Calculated properties

At the PBE+D3(BJ) level, an atomically thin sheet of ordered In0.5Ga0.5Se [P3m1] (1 layer) (remark: doubtful) shows a VBM depth below vacuum of 5.8 eV.
At the PBE level, orthorhombic calcium tin oxide (0 0 1) (8.4 Å film) shows a VBM depth below vacuum of 6.1 eV. In experiments on CaSnO3 (Pnma), the ionisation energy is 8.207 eV (film, 17 nm, in situ UPS).
According to r2SCAN, Ge2Si (11-20) [P3m1] (4.0 Å film, hydrogen-capped) has a VBM depth below vacuum of 5.1 eV.
According to PBEsol, magnesium metastannate (0 0 1) [C2/m] (6.0 Å film) has a VBM depth below vacuum of 6.9 eV.
According to PBEsol, the (100) surface of Si3C2Ge [Imm2] (6.2 Å film) has a VBM depth below vacuum of 5.2 eV.
According to PBEsol, cristobalite-type germania (1 0 0) [P41212] (7.4 Å film) has a VBM depth below vacuum of 7.5 eV.
According to HSEsol, MgHf2O5 (0 1 0) [Cmcm] (10.3 Å film) has a VBM depth below vacuum of 8.4 eV.
At the PBEsol level, SnSi2Ge3 (11-20) [P3m1] (4.0 Å film, hydrogen-capped) shows a VBM depth below vacuum of 5.0 eV.
At the HSE06@PBE level, an atomically thin sheet of Hf2ZrSe6 [R-3] (2 layers) shows a VBM depth below vacuum of 5.9 eV.
At the PBE+D3(BJ) level, ordered Si0.5Ge0.5O2 (1 0 0) [P-421m] (6.5 Å film) shows a VBM depth below vacuum of 8.4 eV.
At the PBE level, zincblende cadmium telluride (1 1 0) (11.5 Å film) shows a VBM depth below vacuum of 5.2 eV. Experiment gives it an ionisation energy of 5.8 eV ((110) face).
At the LDA level, a sheet of InS shows a VBM depth below vacuum of 6.6 eV.
At the rVV10 level, an atomically thin sheet of MoSeTe [P3m1] (4 layers) (remark: doubtful) shows a VBM depth below vacuum of 5.6 eV.
At the LDA level, an atomically thin sheet of SnSb2Se2Te2 [R3m] (1 layer) (remark: doubtful) shows a VBM depth below vacuum of 4.7 eV.
At the PBE+D3(BJ) level, an atomically thin sheet of BiSbSe3 [R3m] (3 layers) (remark: doubtful) shows a VBM depth below vacuum of 5.2 eV.
At the LDA level, an atomically thin sheet of Al5GaSe6 (remark: doubtful) shows a VBM depth below vacuum of 5.9 eV.
At the HSEsol level, an atomically thin sheet of ScFeCl6 [R3] (1 layer) shows a VBM depth below vacuum of 8.8 eV.
According to PBEsol, vacancy-ordered double perovskite cesium tin(IV) chloride (1 1 0) [Fm-3m] (7.3 Å film) has a VBM depth below vacuum of 7.2 eV.
According to r2SCAN, the (010) surface of InGaPAs [Cm] (10.2 Å film) has a VBM depth below vacuum of 5.3 eV.
At the HSE06 level, a sheet of SnSSe [P3m1] (1 layer) (remark: doubtful) shows a VBM depth below vacuum of 6.8 eV.
At the PBE+D4 level, a slab model of the (11-20) surface of lithium indium sulfide (about 8 Å thick (on the ordered crystal's own axes)) shows a VBM depth below vacuum of 6.5 eV.
According to PBE, YSc2In2N5 (0 1 0) [Immm] (4.7 Å film) has a VBM depth below vacuum of 4.0 eV.
According to r²SCAN+rVV10, the (11-20) surface of In3GaN3As [P3m1] (5.4 Å film) has a VBM depth below vacuum of 4.9 eV.
At the HSE06@PBE level, the (10-10) surface of SiGe [P63mc] (13.6 Å film, hydrogen-capped) shows a VBM depth below vacuum of 4.7 eV.
According to PBE+D3(BJ), an atomically thin sheet of ordered GaTe0.5Se0.5 [P-3m1] (2 layers) has a VBM depth below vacuum of 5.4 eV.
At the r2SCAN level, the (11-20) surface of wurtzite InN [P63mc] (9.0 Å film) shows a VBM depth below vacuum of 5.4 eV.
According to PBEsol, a slab model of the (110) surface of indium(III) phosphide (about 8 Å thick, with As for the outermost P) has a VBM depth below vacuum of 4.9 eV.
At the HSE06@PBE level, an atomically thin sheet of CdI2-type hafnium diselenide (3 layers) shows a VBM depth below vacuum of 5.9 eV.
At the HSE06@PBE level, GaAl2P2As (0 1 0) [Imm2] (7.8 Å film) shows a VBM depth below vacuum of 5.9 eV.
At the PBE level, InGa2Al3Sb6 (1 0 0) [C2] (20.0 Å film) shows a VBM depth below vacuum of 4.7 eV.
According to PBE+U, the (001) surface of rutile VO2 [P42/mnm] (5.7 Å film) has a VBM depth below vacuum of 6.2 eV.
According to PBEsol, the (11-20) surface of Ga3AlN4 [P3m1] (4.7 Å film) has a VBM depth below vacuum of 5.6 eV.